Computed values

Within DFT-LDA, V4Fe2NiPtSn4 in I-4 is found to have a reciprocal of the direction-averaged inverse hole effective mass of 1.293 m_e.

Within DFT (PBEsol), SmS2 in P2_1/c is found to have a ⟨d⟩ from the Sm site to its 9 NNs of 2.907 Å.

ZrV2C2 in Immm was studied in MS-B86bl, where its near-Fermi-level density of states (DOS, window half-width ≈ 0.2 eV) equals 0.366 states/eV per atom.

As measured, C10H10Br4 (P21/c) has a = 6.97, b = 9.88, c = 9.235 Å (single crystal, 298 K, single-crystal X-ray diffraction, on the paper's own axes). Within r2SCAN+D3(BJ), C10H10Br4 in P2_1/c is found to have a unit-cell parameter a of 6.815 Å, a b-axis lattice constant of 9.915 Å, a unit-cell edge length c of 9.074 Å, a density of 2.505 g cm⁻³, an average nearest-neighbor distance of 1.288 Å and a conventional unit cell angle β of 103.4 degrees.